When the neutral O vacancy in trirutile V2WO6 (O-rich) is calculated with DFT-r2SCAN, the defect formation energy is 5.1 eV.
We ran r2SCAN+rVV10 on Y3Bi2Te (Immm) and found that its net moment is 0.0 μB per atom.
We ran the study of a defect (r2SCAN, against HSE06's band edges) on an interstitial H atom in orthorhombic Zr6O11 (Pmm2) and found that its defect's formation energy in mid-gap, under the growth that favours it is -0.33 eV.
When triclinic Ba3La8BiF32 (P1) is calculated with PBE0, the computed band gap is 3.0 eV.
When the neutral N vacancy in orthorhombic V3SiN (Cmcm) (N-rich) is calculated with DFT-PBEsol, the defect formation energy is 3.0 eV.
When trigonal SrRu2O6 (P-31m) is calculated with DFT-HSE06, the computed band gap is 2.4 eV. In the lab, it shows a band gap of 0.4 eV (single crystal, 10 K, Ru L3 RIXS).
We ran DFT-HSE06 on tetragonal Cu2BeSiTe4 (I-4) (carriers: holes) and found that its hole mass in HSE06, in the lightest direction is 0.34 mₑ, its hole mass in HSE06, in the heaviest direction is 0.41 mₑ, its assured density-of-states mass of the holes in HSE06 is 0.37 mₑ, its complexity factor of the holes in HSE06 is 0.9, its assured complexity factor of the holes in HSE06 is 0.9 and its least vertical distance from the holes' band to the next, near its edge, in HSE06 is 0.03 eV.
When the (001) surface of LaGe (Pnma) is calculated with r2SCAN+rVV10, the work function is 2.7 eV.
When rhombohedral sodium hexahydroxostannate(IV) (Na2Sn(OH)6) (R-3) is calculated with r2SCAN+rVV10, the computed band gap is 4.2 eV.
When monoclinic Hg24Cd7CrSe32 (Cm) is calculated with r2SCAN+rVV10, the volume is 29 Å³ per atom.
When monoclinic Nb12WO33 is calculated with G0W0 with spin-orbit coupling, the computed band gap is 3.6 eV.
When the (110) surface of YTeF (Cmcm) is calculated with DFT-r2SCAN, the surface energy is 0.5 J/m².
When monoclinic Ag7Zn(P2O7)4 (C2) is calculated with DFT-HSE06, the energy of formation is -1.5 eV per atom.
We ran DFT-r2SCAN on a (001)-oriented tetragonal Ca4As2S surface (I-42d) (remark: perhaps lowered by a distortion) and found that its surface energy is 0.8 J/m².
When tetragonal Sr2TcO4 (I4/mmm) is calculated with r2SCAN+rVV10, the computed least direct gap is 1.88 eV.
When CoNi (Pmma) is calculated with DFT-r2SCAN, the mean energy of a set of vacancies is 1.77 eV.
When tetragonal Ba2Zr2O5 (P4/mmm) is calculated with DFT-r2SCAN, the volume is 16 Å³ per atom.
When trigonal NaMg3Ga8 (P3m1) is calculated with DFT-r2SCAN, the energy of formation is -0.1 eV per atom.
When rhombohedral Bi2InSe4 (R-3m) is calculated with r2SCAN+rVV10, the net moment is 0.0 μB per atom.
We ran HSEsol on tetragonal Be7ZnSn8Sb16 (I-4) and found that its computed band gap is 0.5 eV.
We ran DFT-r2SCAN on Ba2Zr7O16 (R-3) and found that its energy of formation is -3.6 eV per atom.
We ran DFT-r2SCAN on a (102)-oriented tetragonal NdNi2Sn2 surface (P4/nmm) (no spin) and found that its surface energy is 1.2 J/m².
When orthorhombic PbCrO(BO3) (Pnma) is calculated with r2SCAN+rVV10, for its lowest face, the surface energy is 1.01 J/m² and the ionisation energy of the face is 4.14 eV.
We ran DFT-r2SCAN on EuH2 (Pnma) and found that its energy of formation is -0.7 eV per atom.
We ran r2SCAN+rVV10 on CsLa2I7 (Cmmm) and found that its density is 4.29 g/cm³, its energy above competing phases is 81 meV/atom and its cohesive energy is 3.64 eV/atom.
When rhombohedral Co2Cu3 (R-3m) is calculated with DFT-r2SCAN, the volume is 11 Å³ per atom.
We ran DFT-r2SCAN on a (221)-oriented tetragonal Ti2WB2 surface (P4/mbm) and found that its surface energy is 3.4 J/m².
We ran DFT-r2SCAN on the (120) surface of VSbO4 (Pnna) (remark: perhaps lowered by a distortion) and found that its surface energy is 0.5 J/m².
When Sc5Sb2Se (Pnma) is calculated with r2SCAN+rVV10, the bulk modulus is 85 GPa.
We ran r2SCAN+U on orthorhombic Cu2FeO4 (Imma) and found that its volume is 10 Å³ per atom.
We ran HSE06+D3 on trigonal Bi4As2Se3 (P-3m1) and found that its energy of the cheapest swap of two unlike atoms is 1.20 eV.
We ran r2SCAN+rVV10 on a (011)-oriented monoclinic YSiSe3 surface (P21/c) and found that its surface energy is 0.4 J/m².